crystal; symmetry; functional; mean atomic volume [Å³ per atom]; experiment
Ga₂PN; P-4m2, no. 115; LAK; 16.0; -
MgWO₄; I4₁/amd, no. 141; PBEsol; 12.7; MgWO4 (P2/c): volume 10.98 Å³/atom (diffraction)
TaWMo; Cmmm, no. 65; EAM (force field); 16.4; -
Zr₂GeSiO₈; I-4, no. 82; PBE; 10.5; -
β-TaNO; P2₁/c, no. 14; LDA; 10.4; volume 10.66 Å³/atom (diffraction)
AgInSeS; I2₁2₁2₁, no. 24; SevenNet-0 (machine-learned potential); 27.1; -
Ga₃As₂Sb; Cc, no. 9; PBEsol; 24.7; -
MnSTe; Pca21; MACE-MPA-0 (machine-learned potential); 20.5; -
Cu2IBr; P-4m2; GFN1-xTB (tight binding); 27.1; -
ZrGeSi4O12; C222; r2SCAN; 15.7; -
thortveitite-type Mn₂V₂O₇; -; PET-OMat-S (machine-learned potential); 13.3; volume 12.85 Å³/atom (diffraction)
tetragonal SrTiO3; I4/mcm; MACE-MPA-0+D3(BJ) (machine-learned potential); 12.0; volume 11.84 Å³/atom (diffraction)
Pb₂HfZrO₆; P4/mmm, no. 123; PBEsol; 14.0; -
CdHgSSe; R3m; LDA; 26.4; -
cristobalite SiO₂; P4₁2₁2, no. 92; non-SCC DFTB (tight binding); 13.5; volume 14.27 Å³/atom (296 K, diffraction)
Mg₄SO₃; Pm-3m, no. 221; PBE+D3(BJ); 11.8; -